Q: What does HSE give for C$_{12}$H$_{10}$Cl$_2$HgN$_4$ (P-1)?
A: The computed bandgap energy is 4.2 eV.

Task: estimate the r²SCAN result for Au$_8$Pd$_3$ (C2/m).
Answer: computed bandgap energy 0.0 eV

Task: estimate the GW (G₀W₀@r2SCAN) result for SnSr$_2$O$_4$ (Cmce).
Answer: computed bandgap energy 5.2 eV
Measurements on SnSr2O4 (Cmce) find an optical gap of 4.6 eV (roughly, at an unstated temperature, by optical absorption).

Q: What does r²SCAN give for Al$_3$YbSrO$_7$ (Cmm2)?
A: The computed bandgap energy is 1.0 eV.